First-principles data

crystal & space group & case & observed & functional & result \\
\hline
sodium beryllium tantalum oxide NaBe$_4$TaO$_7$ & #216 & - & - & r²SCAN & density 5.11 g/cm³; energy relative to competing phases 20 meV atom⁻¹; crystal binding energy relative to isolated atoms 6.32 eV/atom \\
lithium magnesium aluminum telluride LiMg$_2$AlTe$_4$ & #82 & carriers: holes & - & full matrix elements in PBEsol, on HSE06's bands & mobility of holes computed using the full matrix elements 44 cm²/(V s) \\
barium hafnium selenide Ba$_2$HfSe$_4$ & #139 & - & - & r²SCAN & E$_f$ -2.04 eV/atom \\
alpha-Sr$_3$(PO$_4$)$_2$ & #166 & - & volume = 12.76 Å³/atom (diffraction) & r²SCAN+rVV10 & V/N 12.6 A^3/atom \\
Y-Ag-Bi compound YAgBi$_2$ & #129 & - & - & anisotropic Eliashberg theory in PBEsol & anisotropic Eliashberg T$_c$ 0.0 K \\
sodium strontium phosphide Na$_{20}$Sr$_6$P$_3$ & #147 & - & - & r²SCAN & total magnetic moment per atom 0.00 μB/atom \\
aluminum rhodium oxide AlRhO$_3$ & #160 & - & - & HSE & calculated smallest valence-to-conduction band separation at the same k-point 3.89 eV \\
KSbS2 & C2/c & - & density = 3.26 g/cm³ (monoclinic, X-ray density) & GGA-PBE & density 2.99 g/cm³; energy relative to competing phases -38 meV atom⁻¹; crystal binding energy relative to isolated atoms 3.18 eV/atom \\
Bi$_2$Te$_2$S & #160 & - & Bi2Te2S (tetradymite, R-3m): density = 7.332 g/cm³ (natural mineral) & r²SCAN+rVV10 & density 7.39 g/cm³; energy relative to competing phases 53 meV atom⁻¹; crystal binding energy relative to isolated atoms 2.92 eV/atom \\
Sr-Ru-Ir compound Sr$_2$RuIr$_3$ & #166 & - & - & r²SCAN & density 12.33 g/cm³; crystal binding energy relative to isolated atoms 5.39 eV/atom; electronic DOS g(E$_F$) 0.76 per eV per atom \\
calcium technetium phosphide CaTc$_2$P$_2$ & #139 & - & - & PBEsol, from the Fermi surface & direction-averaged plasma frequency 3.94 eV \\
sodium sulfide Na$_2$S & #189 & temperature: 300 & - & r²SCAN & phonon thermal conductivity κ$_{ph}$ in the direction where it is highest, from the Boltzmann equation with r2SCAN at 300 K 1.72 W m-1 K-1; lowest directional κ$_L$ at 300 K (r2SCAN, phonon BTE) 1.38 W m-1 K-1; κ$_{ph}$ anisotropy ratio (max/min, 300 K, r2SCAN-BTE) 1.24; κ$_L$ (avg., isotopically pure, 300 K, r2SCAN-BTE) 1.49 W m-1 K-1; ⟨Γ/ω⟩ (phonon BTE, r2SCAN, 300 K) 5.2 %; phonon MFP at 50% of cumulative κ$_L$ at 300 K from the Boltzmann transport equation with r2SCAN 5.0 nm \\